Calculated properties

Experimentally, unstrained WO3 (P21/c) has a density of 7.16 g/cm³ (specific gravity). Calculations on ReO3-type WO$_3$ (-1% biaxial strain in the (110) plane) with PBE yield a ρ of 6.914 g/cm3, an average nearest-neighbor distance of 1.907 angstrom, a shortest bond length from W to its first coordination sphere of 1.898 angstrom, a largest W–ligand distance in the first coordination shell of 1.915 angstrom and a strain component in the direction normal to (110) of 0.771 %. With PBE, we obtain for Ge2Si3 [Cm] (at 2 GPa) an a of 12.98 angstrom, a unit-cell parameter b of 3.920 angstrom, a c of 9.591 angstrom, a ρ of 3.590 g/cm3, an average nearest-neighbor distance of 2.374 angstrom and a shortest bond length from Si to its first coordination sphere of 2.346 angstrom. With PBEsol, we obtain for MoReSe$_4$ [P$\bar{6}$m2, hexagonal] (remark: doubtful: it includes the strain energy of another functional's geometry) a formation enthalpy of -0.4 eV atom⁻¹. With SCAN, we obtain for TaN [P6$_3$/mmc, hexagonal] (-1% biaxial strain in the (11-20) plane) a density of states within about 0.2 eV of the Fermi energy of 0.148 states/eV per atom. With PBE, we obtain for Zr$_2$CrCN$_2$ [P$\bar{3}$m1, trigonal] an orientation-averaged ρλ product of 13.55 10⁻¹⁶ Ω m², a resistivity–mean free path product in the basal plane of 13.14 10⁻¹⁶ Ω m² and a ρλ product along [001] of 14.45 10⁻¹⁶ Ω m². Calculations on HfTiS$_4$ [P2/m, monoclinic] (+0.75% shear strain between [010] and [001]) with rev-vdW-DF2 (remark: without LO-TO splitting) yield a top zone-centre optical mode of 346 cm-1. Calculations on ScCu [Pm$\bar{3}$m, cubic] (on the lattice of ScAg) with SevenNet-0 (machine-learned potential) yield an aggregate compressional wave velocity V$_P$ of 3.829 km s⁻¹, an isotropic aggregate V$_S$ of 1.897 km s⁻¹ and a Θ$_D$ (elastic) of 231.8 K. Calculations on Na2Mg2CTe [Pmm2] with PBEsol yield a formation enthalpy of 0.1 eV atom⁻¹. Calculations on Pb3ZrHfSnO9 [Pm] with rSCAN yield an orientationally averaged effective hole mass (harmonic average) of 0.774 mₑ. Calculations on Na$_2$Bi$_2$S$_3$Se [Imm2, orthorhombic] (+0.8% uniaxial strain along [001]) with PET-OMat-S+D3(BJ) (machine-learned potential) yield a volume per atom of 24 Å³/atom. With PBEsol, we obtain for CuPt-ordered Ga2PAs [R3m] a formation enthalpy of -0.4 eV atom⁻¹. In experiments on unstrained Nb3Al (A15, Pm-3n), the density is 7.3 g/cm³. Calculations on A15 Nb3Al [Pm-3n] (+1% biaxial strain in the (110) plane) with r2SCAN yield a ρ of 7.276 g/cm3, an average nearest-neighbor distance of 2.651 angstrom, a shortest bond length from Nb to its first coordination sphere of 2.557 angstrom, a largest Nb–ligand distance in the first coordination shell of 3.235 angstrom and a strain component in the direction normal to (110) of -1.587 %. In experiments on InSb (F-43m), the band gap is 0.16 eV. With B3LYP, we obtain for wurtzite InSb [P6$_3$mc, hexagonal] a calculated E$_g$ of 0.4 eV. Calculations on In3GaAs4 [R3m] with PBE yield an a of 4.305 angstrom, a c of 42.16 angstrom, a ρ of 5.256 g/cm3, an average nearest-neighbor distance of 2.606 angstrom, a shortest bond length from Ga to its first coordination sphere of 2.493 angstrom and a largest Ga–ligand distance in the first coordination shell of 2.595 angstrom. Calculations on Mn7CdO12 [Im-3] with r2SCAN yield a net magnetic moment μ of 1.4 Bohr magnetons per atom. With PBE, we obtain for RuCuAl [F$\bar{4}$3m, cubic] a lowest zone-centre optic mode frequency (negative when imaginary) of 207.7 cm-1. As measured, CO2 (Pa-3) has a volume of 14.82 Å³/atom (150 K, diffraction). With PET-OMat-S (machine-learned potential), we obtain for CO2 [P3221] a volume per atom of 7 Å³/atom. Calculations on InAl$_3$O$_6$ [R$\bar{3}$, rhombohedral] with PBEsol yield a G$_{Hill}$ of 95.81 GPa, a Hill Young's modulus E$_H$ of 242.3 GPa, a C$_{11}$ of 372.2 GPa, a C$_{12}$ of 104.0 GPa and a C$_{13}$ of 75.47 GPa. With LDA, we obtain for Sc$_2$Ge$_2$Te$_5$ [P$\bar{3}$m1, trigonal] a calculated E$_g$ of 0.5 eV. With PBE+U, we obtain for an ultrathin sheet of FeCrO$_4$ (+3% uniaxial strain in its plane, at right angles to a shortest lattice vector, other dimensions held) (remark: doubtful) a vacuum work function of 7.6 eV. With r²SCAN+D3(BJ), we obtain for In$_2$GaAlSb$_4$ [Pmm2, orthorhombic] a lowest zone-centre optic mode frequency (negative when imaginary) of 41.98 cm-1. Calculations on GeBi$_3$SbTe$_7$ [P3m1, trigonal] with LDA (remark: doubtful: the gap is so narrow that the bands may be inverted) yield an orientationally averaged effective hole mass (harmonic average) of 0.076 mₑ. Calculations on Ta$_3$WMo$_2$ [Amm2, orthorhombic] (-0.75% uniaxial strain along [010]) with PBEsol yield a volume per atom of 16 Å³/atom. With PBE, we obtain for MnFeGe$_2$ [P6/mmm, hexagonal] a net magnetic moment μ of 0.7 Bohr magnetons per atom. With LDA, we obtain for SnZnTe$_2$ [R$\bar{3}$m, rhombohedral] a formation enthalpy of -0.2 eV atom⁻¹. Calculations on an ultrathin sheet of SrSnF$_2$I$_2$ with PBEsol (remark: doubtful) yield a conduction band minimum below the vacuum level of 4.0 eV. Calculations on GeSb$_2$S$_2$Te$_2$ [R3m, rhombohedral] with rev-vdW-DF2 yield an a of 4.065 angstrom, a c of 38.53 angstrom, a ρ of 5.740 g/cm3, an average nearest-neighbor distance of 2.819 angstrom, a shortest bond length from S to its first coordination sphere of 2.593 angstrom and a largest S–ligand distance in the first coordination shell of 2.700 angstrom. Calculations on ZrTaC$_2$ [Imma, orthorhombic] with PW91 yield a volume per atom of 12 Å³/atom. With PET-MAD-S 1.6 (machine-learned potential), we obtain for BaSrMg$_4$P$_4$ [P$\bar{3}$m1, trigonal] a bulk elastic modulus of 52 GPa. Experiment gives CaS (Fm-3m) a volume of 23.03 Å³/atom (diffraction). With r2SCAN, we obtain for rock-salt CaS [Fm-3m] a volume per atom of 23 Å³/atom. In the lab, GeO2 (P3221) shows a band gap of 6.6 eV (hexagonal, quartz type). With HSE06, we obtain for alpha-quartz GeO2 [P3221] a calculated E$_g$ of 5.1 eV. With r2SCAN, we obtain for Pt$_2$PdNiSi$_4$ [Pm, monoclinic] (-1.5% biaxial strain in the (001) plane) a density of states within about 0.2 eV of the Fermi energy of 0.258 states/eV per atom.